{"compound": "GaAl₅SbAs₅", "space_group": "No. 156", "method": "DFT-LDA", "mean atomic volume [Å3/atom]": 23.6}
{"compound": "3R-MoSSe", "space_group": "R3m", "method": "HSE06+D3(BJ)", "calculated energy band gap [eV]": 1.13, "expt.": "MoSSe (Janus 1H monolayer, P3m1): optical gap = 1.75 eV (monolayer, 77 K, photoluminescence)"}